compound & symmetry & system & theory & remark & result & lab value \\
\hline
cubic PdCuAl₂ & Fm3̄m, cubic & (1 1 0) facet, d_slab = 6.4 Å & HSE06 & doubtful & density of states within about 0.2 eV of the Fermi energy 0.294 states/eV per atom & - \\
cubic Co₃PtAl₄ & Im3̄m, cubic & - & PBEsol & - & ΔHf -0.67 eV/atom & - \\
orthorhombic Mg₃IrCu & Cmcm, orthorhombic & (1 0 0) facet, d_slab = 8.9 Å & optB86b-vdW & - & workfunction 3.85 eV & - \\
orthorhombic Ag₂GeS₂Te & Imm2, orthorhombic & (0 1 0) facet, d_slab = 5.9 Å & vdW-DF2 & doubtful: it includes the strain energy of another functional's geometry & specific surface energy 0.35 J/m^2 & - \\
monoclinic CdZn₄S₂Te₃ & Cm, monoclinic & - & HISS & doubtful & hole effective mass (harmonic mean over directions) 0.295 m_e & - \\
hexagonal Sc₂SbSe & P6̄m2, hexagonal & Sn_Sb, 1 of 12 replaced & r²SCAN & - & density of states within about 0.4 eV of the Fermi energy 0.468 states/eV per atom & - \\
Ni6Co8AlRu & I4/mmm & - & PET-OMat-S (machine-learned potential) & - & ΔHf -0.02 eV/atom & - \\
orthorhombic ScFeCo₂Sb₂ & Pmn2₁, orthorhombic & Cu_Co (next to 1 Fe, 4 Sb and 3 Sc), 1 of 8 replaced & PBEsol & - & ΔE_sub 0.40 eV & - \\
monoclinic KTlTe₅ & Cm, monoclinic & Hg_Tl, 1 of 4 replaced & r2SCAN+rVV10 & - & ΔE_sub 1.08 eV & - \\
orthorhombic HfZr₄CN₄ & Imm2, orthorhombic & (0 1 0) facet, d_slab = 4.6 Å & r²SCAN & - & specific surface energy 1.66 J/m^2 & - \\
tetragonal PbB₂Se₄ & I422, tetragonal & (1 0 0) facet, d_slab = 7.4 Å & PBEsol & - & specific surface energy 0.23 J/m^2 & - \\
Cs2ThH2S4 & P-1 & (110) surface, 9.8 Å film & HSE12s & - & calculated lowest direct bandgap 3.578 eV & - \\
monoclinic Li₄Si₂TeSe₄S & Cm, monoclinic & - & HSE06 & - & calculated bandgap energy 3.00 eV & - \\
MgZr4Cu & P4/mmm & (101) surface, 12.1 Å film & HISS & - & workfunction 3.19 eV & - \\
Ti2GaN & P63/mmc & Al substituting for Ga, 1 in 8 & r2SCAN+rVV10 & - & density of states within about 0.4 eV of the Fermi energy 0.409 states/eV per atom & - \\
MnAl₂Ge & - & (001) surface slab, approximately 8 Å thick, indexed in the ordered unit cell, with Ga on the outermost Al sites & HSE06 & - & density of states within about 0.2 eV of the Fermi energy 0.383 states/eV per atom; electron spin polarization in an energy window around EF -29.40 %; maximum site-projected spin moment 3.367 μB & - \\
monoclinic HfZrSSe₃ & Cm, monoclinic & isolated sheet, 2 monolayers & LDA & - & conduction band minimum below the vacuum level 5.50 eV & - \\
tetragonal Ba₂Se₃ & I4₁md, tetragonal & (1 1 0) facet, d_slab = 12.8 Å & PBEsol & - & calculated lowest direct bandgap 1.078 eV & - \\
Cu2HgSiS2Se2 & Fmm2 & (110) surface, 8.3 Å film & r²SCAN & - & average nearest-neighbor distance 2.282 Å; height difference between the highest and lowest nuclei in the film 8.109 Å; minimum distance between any two atoms 2.054 Å & - \\
Ag6TeO8 & R-3 & neutral Ag vacancy, 30-atom cell, from the pure elements & PET-OMAD-S (machine-learned potential) & - & energy of formation 0.17 eV & - \\
tetragonal NbMo₂ & I4/mmm, tetragonal & (1 1 0) facet, d_slab = 13.4 Å & r²SCAN & - & workfunction 4.46 eV & - \\
hexagonal MoWS₄ & P6̄m2, hexagonal & - & LDA & - & calculated bandgap energy 0.86 eV & MoWS4 (alloy, P63/mmc): band gap = 1.4 eV (photoluminescence at ambient conditions) \\
GaAl2BN4 & I-4 & (100) surface, 6.3 Å film & HSE06 & doubtful: a missing or small moment may come from starting with too little spin, or none & ionization energy 6.14 eV & - \\
ZrAuCu & P-6m2 & Zn substituting for Cu, 1 in 12 & PET-OMat-S (machine-learned potential) & - & ΔE_sub -0.30 eV & - \\